Calculated properties

Q: What does DFT-PBE give for ferroelectric NaNO2?
A: The a-axis length is 3.642 Å, the unit-cell edge length b is 5.475 Å, the c-axis lattice parameter is 5.609 Å, the crystal density is 2.049 g/cm^3 and the mean nearest-neighbor separation is 1.584 Å.
As measured, it has a = 3.502, b = 5.379, c = 5.521 Å (30 K, diffraction, on the paper's own axes) and a density of 2.168 g/cm³ (body-centered orthorhombic).